DFT results

tetragonal Pb$_2$SSe (P4/nmm) was studied in LDA, where its atomic volume equals 26 A^3/atom. monoclinic SnGe$_3$HfSiAs$_8$ (Pm) was studied in PBE, where its atomic volume equals 27 A^3/atom. Within PBE, monoclinic Sn$_2$HfN$_4$ (Pm) is found to have an atomic volume of 17 A^3/atom. half-Heusler ZrCoSb (F-43m) was studied in LDA, where its atomic volume equals 18 A^3/atom. Within CHGNet 0.3.0 (machine-learned potential), PbGe (F-43m) is found to have an atomic volume of 34 A^3/atom. NbWS4 (P-6m2) was studied in GFN1-xTB (tight binding), where its atomic volume equals 17 A^3/atom. Al13Os4 (C2/m) (+1.5% uniaxial strain along [100]) was studied in SCAN, where its atomic volume equals 15 A^3/atom. rhombohedral TiScC$_2$ (R$\bar{3}$m) was studied in PBE, where its atomic volume equals 11 A^3/atom. orthorhombic Au$_2$RbKO$_4$ (Amm2) (-3% isotropic strain within the (001) plane) was studied in PET-MAD-S 1.6+D3(BJ) (machine-learned potential), where its atomic volume equals 19 A^3/atom. rhombohedral HgCdSe$_2$ (R3m) was studied in PBE+D3, where its atomic volume equals 29 A^3/atom. In the lab, W2Hf (Fd-3m) shows a volume of 18.28 Å³/atom (diffraction). C15 W$_2$Hf (Fd$\bar{3}$m) was studied in PBEsol, where its atomic volume equals 18 A^3/atom. Within r2SCAN, rhombohedral In$_3$GaZn$_2$O$_8$ (R$\bar{3}$m) (-2.4% isotropic strain within the (0001) plane) is found to have an atomic volume of 12 A^3/atom. orthorhombic AlTiBi$_2$O$_6$ (Amm2) (-2% axial strain in the [010] direction) was studied in SevenNet-0 (machine-learned potential), where its atomic volume equals 12 A^3/atom. Within LDA, BaSrHf2O6 (P4/mmm) is found to have an atomic volume of 14 A^3/atom. Within PET-OMAD-S (machine-learned potential), rhombohedral InAlO$_3$ (R3c) (-0.8% isotropic strain within the (0001) plane) is found to have an atomic volume of 10 A^3/atom. Within PBE, tetragonal NbTaC$_2$ (P4/mmm) is found to have an atomic volume of 11 A^3/atom. Within MACE-MPA-0 (machine-learned potential), trigonal Cd$_6$S$_5$Se (P3m1) is found to have an atomic volume of 27 A^3/atom. Hf2Zr2C3P (R-3m) was studied in optB88-vdW, where its atomic volume equals 14 A^3/atom. trigonal GaSc$_2$N$_3$ (P3m1) was studied in PBEsol, where its atomic volume equals 13 A^3/atom. Within PBEsol, HfZrMo2O8 (C222) is found to have an atomic volume of 13 A^3/atom. tetragonal HfSnO$_2$S (P4/mmm) (at 4 GPa) was studied in r2SCAN, where its atomic volume equals 17 A^3/atom. Within PET-OMat-S (machine-learned potential), Cs2AuGaI6 (P4/mmm) is found to have an atomic volume of 41 A^3/atom. tetragonal ZnHgBa$_2$O$_4$ (P4/mmm) was studied in PBEsol, where its atomic volume equals 18 A^3/atom. HfSnO4 (P-4m2) was studied in SevenNet-0 (machine-learned potential), where its atomic volume equals 12 A^3/atom. Within PBEsol, LiInSe2 (P3m1) is found to have an atomic volume of 26 A^3/atom. When SnF2 (P212121) is measured, the volume is 18.11 Å³/atom (diffraction). tetragonal SnF$_2$ (P4$_1$2$_1$2) was studied in PBE, where its atomic volume equals 20 A^3/atom. Within PET-OMAD-S (machine-learned potential), orthorhombic MoW$_2$Si$_6$ (C222) (+1% isotropic strain within the (100) plane) is found to have an atomic volume of 13 A^3/atom. Within optB88-vdW, orthorhombic Nb$_2$Pd$_3$S$_8$ (Pbam) is found to have an atomic volume of 20 A^3/atom. monoclinic Al$_2$GaIn$_3$N$_6$ (Cm) was studied in PBEsol, where its atomic volume equals 13 A^3/atom. trigonal Al$_4$Se$_3$S (P3m1) (+1% axial strain in the [11$\bar{2}$0] direction) was studied in PBE+D3(BJ), where its atomic volume equals 24 A^3/atom. Within PBEsol, Hf2N (P42/mnm) is found to have an atomic volume of 15 A^3/atom. Within PBEsol, orthorhombic GeSi$_5$ (Imm2) is found to have an atomic volume of 20 A^3/atom.